Bulk modulus: calculated and measured

cubic ZrC
- expt.: 206 GPa (298 K)
- expt.: 223 GPa (cubic, polycrystal, 293 K)
- expt.: 220 GPa (single crystal, 298 K)
- calculated, GGA-PBEsol: 236.9 GPa
- calculated, GGA-PBE: 223.1 GPa
- calculated, PBE0: 239 GPa

EuTe (Fm-3m)
- expt.: 40 GPa (298 K)
- calculated, r2SCAN+rVV10: 38.93 GPa
- calculated, PET-OMat-S (machine-learned potential): 35.02 GPa
- calculated, GGA-PBEsol: 40.06 GPa

Sm2Sn2O7 (Fd-3m)
- expt.: 193.8 GPa (powder, ultrasonic resonance)
- calculated, r²SCAN: 185 GPa

ZnCr2O4 (Fd-3m)
- expt.: 183.1 GPa (spinel)
- calculated, GGA-PBEsol: 196 GPa
- calculated, DFT-LDA: 214 GPa
- calculated, HSE: 200 GPa

PrRu4P12 (Im-3)
- expt.: 207 GPa (give or take 12, at room temperature, by x-ray diffraction under pressure, on a powder)
- calculated, PBE0: 187 GPa
- calculated, GGA-PBEsol: 180 GPa
- calculated, GGA-PBE: 164 GPa

B1 USb
- expt.: 73 GPa
- expt.: 62 GPa (6-coordinated)
- calculated, DFT-LDA: 84.49 GPa
- calculated, SevenNet-l3i5 (machine-learned potential): 68.74 GPa

hcp Ho
- expt.: 40 GPa (293 K, adiabatic)
- expt.: 41 GPa (polycrystal, 298 K)
- expt.: 40.2 GPa (hcp, 300 K)
- calculated, DFT-LDA: 47.6 GPa
- calculated, GGA-PBEsol: 43.5 GPa
- calculated, r²SCAN: 43.2 GPa

orthorhombic perovskite TbFeO3
- expt.: 181 GPa (orthorhombic perovskite, powder, synchrotron XRD in diamond anvil cell)
- calculated, r²SCAN: 195 GPa
- calculated, r2SCAN+U+rVV10: 201 GPa
- calculated, r2SCAN+U: 196 GPa

Na4Al3Si3O12Cl (P-43n)
- expt.: 49 GPa (sodalite)
- expt.: 52 GPa (sodalite)
- calculated, r2SCAN+rVV10: 61 GPa
- calculated, r²SCAN: 59.1 GPa

Mg(IO3)2 (P21)
- expt.: 22.2 GPa (powder, high-pressure XRD)
- calculated, r2SCAN+U: 34 GPa
- calculated, r²SCAN: 33.9 GPa

NaTaF6 (Fm-3m)
- expt.: 14.47 GPa (high-pressure powder diffraction)
- calculated, r²SCAN: 26 GPa
- calculated, DFT-LDA: 33.17 GPa
- calculated, GGA-PBEsol: 24.15 GPa

PuSe (Fm-3m)
- expt.: 98 GPa (high-pressure experiment)
- calculated, MACE-MPA-0 (machine-learned potential): 63.67 GPa
- calculated, GGA-PBEsol: 75.64 GPa
- calculated, rVV10: 62.82 GPa